Calculations on AgCuHgSiTe4 [I-4] with HSEsol yield a calculated smallest direct gap of 0.732 eV and a hole mass (harmonic mean over directions) of 0.178 m_e. With PBEsol+D3, we obtain for CsCaP [P4/nmm] (at 4 GPa) a calculated smallest direct gap of 1.569 eV. With LDA, we obtain for Cs4Sn3PbSb4 [P3m1] (under biaxial strain of -2.4% in the (10-10) plane) a calculated smallest direct gap of 0.452 eV. With HSE06, we obtain for MgCd2HgSe4 [Pmm2] a calculated smallest direct gap of 1.436 eV. Calculations on SnGeSi4 [P3m1] with HSE06 yield a calculated smallest direct gap of 0.943 eV. With evGW0@r2SCAN, we obtain for Au3TaSe2Te2 [Cmm2] a calculated smallest direct gap of 1.859 eV. Calculations on InGa2BN4 [R3m] with GW (G₀W₀@r2SCAN) yield a calculated smallest direct gap of 2.047 eV. With HSE06, we obtain for La4Ti3O12 [R-3] (+1.2% biaxial strain in the (11-20) plane) a calculated smallest direct gap of 4.566 eV. When unstrained La4Ti3O12 (R-3) is measured, the band gap is 3.95 eV (powder, diffuse reflectance onset). With r2SCAN50, we obtain for Ge6S5Se [C2/m] a calculated smallest direct gap of 1.683 eV. With HSE06, we obtain for CdHg2Zn2Te5 [R3m] (keeping the MgHg2Zn2Te5 lattice) a calculated smallest direct gap of 0.903 eV. Calculations on Cd3Zn2Se2Te3 [R3m] with PBEsol yield a calculated smallest direct gap of 0.322 eV. Calculations on NaHS [P21/m] with TPSS yield a calculated smallest direct gap of 3.484 eV. With PBEsol, we obtain for Ra2AuInO4 [P4/mmm] a calculated smallest direct gap of 1.417 eV. With DD-RSH-CAM, we obtain for Al2B3N5 [R3m] (-2.25% biaxial strain in the (0001) plane, other dimensions held) a calculated smallest direct gap of 5.868 eV. With LDA, we obtain for Sn3ZnO4 [Pm] a calculated smallest direct gap of 1.383 eV. With PBEsol+D3(BJ), we obtain for MgHg3SSe2Te [Cm] (under biaxial strain of -1.2% in the (100) plane) (remark: doubtful: the gap is so narrow that the bands may be crossed or inverted) a calculated smallest direct gap of 0.138 eV. With r2SCAN+rVV10, we obtain for RaPbSeO6 [P312] a calculated smallest direct gap of 2.015 eV. With r2SCAN50+SOC, we obtain for RbYS2 [P63/mmc] (under biaxial strain of +2.25% in the (10-10) plane) a calculated smallest direct gap of 6.587 eV, an energy relative to the unstrained cell of 8.166 meV/atom and a mean in-plane stress, positive in tension of 2.080 GPa. With PBEsol0, we obtain for BaLaCuSe3 [Cmcm] a calculated smallest direct gap of 2.829 eV. With HSE06, we obtain for Cs6OSe2 [P-3m1] (keeping the Cs6OPo2 lattice) a calculated smallest direct gap of 2.317 eV. Calculations on SrN3I [P21/m] with vdW-DF-cx yield a calculated smallest direct gap of 2.543 eV. Calculations on AlB4N5 [I-4m2] (at 10 GPa) with PBEsol yield a calculated smallest direct gap of 3.560 eV. With r2SCANh, we obtain for GeS2 [Pnnm] (keeping the PbS2 lattice) a calculated smallest direct gap of 1.254 eV. With HSE06, we obtain for scheelite-type SrWO4 (uniaxial strain ε = +1.6% along [110]) a calculated smallest direct gap of 6.034 eV. With HSEsol, we obtain for AgHg2GaTe4 [I-42m] a calculated smallest direct gap of 0.590 eV and a hole mass (harmonic mean over directions) of 0.168 m_e. Calculations on CuAl3As2Se2 [P-4m2] with LDA yield a calculated smallest direct gap of 0.993 eV. With SCAN0, we obtain for AgBS2 [P21] a calculated smallest direct gap of 3.110 eV. Calculations on B4P3N [Imm2] (under biaxial strain of +2% in the (010) plane) with DD-RSH-CAM yield a calculated smallest direct gap of 1.261 eV. Calculations on HfZrO4 [Pc] with LDA yield a calculated smallest direct gap of 3.697 eV. With DSH+SOC, we obtain for In3Al2P4As [Imm2] a calculated smallest direct gap of 2.033 eV. Calculations on TlLiZn3O4 [Cm] (keeping the TlLiCd3O4 lattice) with HSE06 (remark: doubtful: a control may not isolate what it is meant to, or may not be quite as described) yield a calculated smallest direct gap of 3.100 eV. Calculations on Al3N2P [Imm2] ((001)-plane biaxial strain: +1.6%, cell clamped out of plane) with revM06 yield a calculated smallest direct gap of 2.185 eV.